First-principles data

- As6S2Te7 in C2/m, #12: r²SCAN+D3(BJ) enthalpy of formation 0.0 eV/atom
- Al2Mn3Ge in Cmmm, #65: PBEsol+DMFT theoretical energy band gap 0.0 eV
- GaMnRh2 in Fm-3m, #225, fixed Co2MnGa cell: AM05 DOS near EF (about ±0.2 eV) 0.458 states/eV per atom, avg. Fermi velocity vF 2.406 10⁵ m/s, spin polarization near the Fermi level 90.42 %, maximum local spin moment 3.112 μ_B
- 2H-niobium(IV) selenide in P63/mmc, #194: rVV10 DOS near EF (about ±0.2 eV) 1.012 states/eV per atom
- BeHg6Te7 in R3: PET-OMAD-S (machine-learned potential) elastic stiffness constant C44 12.63 GPa, Poisson's ratio (Hill) 0.345, aggregate compressional wave velocity VP 2.826 km/s, transverse sound velocity vt of the polycrystalline aggregate 1.375 km/s, elastic Debye temperature θD 144.3 K
- BiTi7 in I4/mmm, #139, -1.5% (110) biaxial strain: LDA theoretical energy band gap 0.0 eV
- ZrFeMnGe2 in I-4m2, #119: PBEsol DOS near EF (about ±0.2 eV) 0.645 states/eV per atom, spin polarization near the Fermi level -28.93 %, maximum local spin moment 2.332 μ_B
- TiHf2SiO8 in Cmm2, #35: PBEsol (remark: without LO-TO splitting) highest-frequency Γ mode without LO–TO splitting 831 cm^-1
- SnSi8C in R3m, -1.6% uniaxial strain along [11-20]: r2SCAN a 3.785 angstrom, c 47.10 angstrom, ρ_calc 3.063 g/cm^3, nearest-neighbor distance averaged over all atoms 2.243 angstrom, d_min(Sn–first shell) 2.478 angstrom, longest Sn–X distance (X = first-shell neighbor) 2.580 angstrom
- CsCl-type magnesium monoxide, at a pressure of 16 GPa: HSE06+BSE n at 589 nm including e–h interaction 1.901 [experiment: MgO (Fm-3m) at ambient pressure: refractive index 1.7227 (polycrystal, at 1000 nm, 293 K)]
- AlPbZnZr in Pmmm, #47, -0.8% (001) biaxial strain: optB86b-vdW theoretical energy band gap 0.0 eV
- Ge3SnSe2Te2 in P4mm, #99, +1.6% strain applied along the [110] axis: HSE06 mean ε_trans -0.084 %
- CrP2Se6 in R3, #146: LDA magnetic moment per atom 0.2 μB/atom
- PdPt2Co in P4/mmm, #123: WC (remark: doubtful) E_MCA (positive: easy axis, negative: easy plane) 1.018 meV/atom, magnetocrystalline anisotropy energy density (positive for an easy axis) 11.77 MJ/m³
- AlNaSiS4 in I-4, #82: HSE06 a 6.139 angstrom, c 8.799 angstrom, ρ_calc 2.066 g/cm^3, nearest-neighbor distance averaged over all atoms 2.234 angstrom
- AlRu5Ta4 in P4/mmm, #123: PET-OMat-S (machine-learned potential) (remark: without LO-TO splitting) highest-frequency Γ mode without LO–TO splitting 346 cm^-1